We ran r2SCAN on orthorhombic TiMnO<sub>4</sub> (titanium manganese oxide) (space group Pmn2<sub>1</sub>, no. 31) (remark: not the ground state) and found that its net magnetization is 0.50 μ_B/atom.
We ran PET-OMat-S (machine-learned potential) on tetragonal Ba<sub>2</sub>F<sub>2</sub>Fe<sub>2</sub>OS<sub>2</sub> (space group I4/mmm, no. 139) (uniaxially strained by -3.6% along [001]) and found that its strain-induced change in total energy is 5.273 meV per atom and its longitudinal stress in uniaxial tension (+) or compression (−) is -2.492 GPa.
We ran PBEsol on GeSi4C5 (space group I-4) and found that its a is 6.955 Å, its c-axis length is 4.400 Å, its ρ is 3.823 g/cm3 and its avg. NN distance r<sub>NN</sub> is 1.895 Å.
We ran PBEsol on W2MoSi6 (space group C222) and found that its volume is 13.3 A^3/atom.
When HfNb3 (space group P2/m) is calculated with PBE (remark: doubtful), the average band velocity magnitude at E<sub>F</sub> is 3.549 10⁵ m/s.
When orthorhombic AgH<sub>2</sub>KO<sub>2</sub> (space group Pma2, no. 28) is calculated with LDA, the theoretical band gap E<sub>g</sub> is 1.13 eV.
When GeSi5C5Sn (space group P3m1) (-1.2% biaxial strain in the (0001) plane) is calculated with rev-vdW-DF2, the average DOS within approximately ±0.4 eV of the Fermi level is 0.149 states/eV per atom, the strain-induced change in total energy is 5.440 meV per atom and the mean in-plane normal stress in the tension-positive convention is -5.626 GPa.
When 3C-carborundum (space group F-43m, no. 216) (external pressure of 12 GPa) is calculated with PBEsol, the mean clamped-ion dielectric constant is 6.921. When SiC (3C, F-43m) at ambient pressure is measured, the electronic permittivity is 6.52 (index squared extrapolated to zero photon energy, refractive index extrapolation).
We ran r²SCAN0 on rhombohedral MnBi<sub>2</sub>Te<sub>4</sub> (manganese bismuth telluride) (space group R-3m, no. 166) and found that its theoretical band gap E<sub>g</sub> is 1.51 eV. Experimentally, it has a band gap of 0.17 eV (single crystal, 30 K, infrared interband onset).
When tetragonal GeMoSi (space group I4mm, no. 107) (+2.4% biaxial strain in (110), no Poisson relaxation) is calculated with PBEsol, the average DOS within approximately ±0.2 eV of the Fermi level is 0.167 states/eV per atom, the average band velocity magnitude at E<sub>F</sub> is 4.071 10⁵ m/s, the strain-induced change in total energy is 23.97 meV per atom and the mean in-plane normal stress in the tension-positive convention is 10.70 GPa.
When a sheet of SnO is calculated with PBEsol, the ionization potential is 5.14 eV.
When trigonal ordered InAs<sub>0.5</sub>P<sub>0.5</sub> (space group P3m1, no. 156) (+2% biaxial strain in (0001), no Poisson relaxation) is calculated with B3PW91, the theoretical band gap E<sub>g</sub> is 0.81 eV.
We ran PBE on tetragonal BiVO<sub>3</sub> (bismuth vanadium oxide) (space group P4mm, no. 99) (keeping the BiNiO<sub>3</sub> lattice) and found that its average DOS within approximately ±0.2 eV of the Fermi level is 0.704 states/eV per atom and its spin polarisation near the Fermi level is 91.71 %.
When orthorhombic Co<sub>2</sub>Ge (dicobalt germanide) (space group Pnma, no. 62) (+2% biaxial strain in (010), no Poisson relaxation) is calculated with vdW-DF2, the net magnetization is 0.41 μ_B/atom.
When a sheet of BiInSeTe<sub>2</sub> is calculated with rSCAN, the theoretical E<sub>g</sub>^dir is 1.180 eV.
We ran EAM (force field) on orthorhombic intermetallic TaMo<sub>2</sub> (space group Fmmm, no. 69) (under biaxial strain of +0.75% in the (001) plane) and found that its strain-induced change in total energy is 2.219 meV per atom and its mean in-plane normal stress in the tension-positive convention is 2.869 GPa.
We ran PET-OMAD-S (machine-learned potential) on orthorhombic intermetallic In<sub>3</sub>Sn (space group Cmmm, no. 65) (under biaxial strain of -1.5% in the (010) plane) (remark: doubtful: it relaxed to a cell whose proportions differ from the given one's by over 8%) and found that its lowest q = 0 optical phonon frequency ν<sub>opt</sub> (minus sign if imaginary) is -30.51 1/cm.
When trigonal intermetallic Co<sub>3</sub>PdMn<sub>2</sub> (space group P3m1, no. 156) (under +6.75% shear between [0001] and [11-20]) is calculated with RPBE, the average DOS within approximately ±0.2 eV of the Fermi level is 1.201 states/eV per atom, the spin polarisation near the Fermi level is -35.35 % and the largest local spin magnetic moment μ<sub>spin</sub> is 1.789 μ_B.
When Ta2PtCu (space group P4/mmm) is calculated with PBE (remark: without LO-TO splitting), the highest phonon wavenumber at q = 0 (without LO–TO splitting) is 178 1/cm.
We ran r2SCAN on NiWO4 (space group P2/c) (spins ferromagnetic) and found that its net magnetization is 0.33 μ_B/atom.
When cubic intermetallic Au<sub>2</sub>NiAg (space group F-43m, no. 216) is calculated with PET-OMat-S (machine-learned potential), the E<sub>f</sub> is 0.11 eV/atom.
We ran PBEsol on BeCo (space group Pm-3m) (remark: doubtful) and found that its net magnetization is 0.15 μ_B/atom.
We ran PBEsol on monoclinic ordered AgCl<sub>0.8</sub>Br<sub>0.2</sub> (space group C2/m, no. 12) and found that its volume is 20.7 A^3/atom.
We ran PBE+D3(BJ) on W3MoS3Se5 (space group P3m1) (-3.6% biaxial strain in the (0001) plane, other dimensions held) (remark: doubtful) and found that its harmonic average of the effective mass of holes over crystal directions is 1.675 mₑ.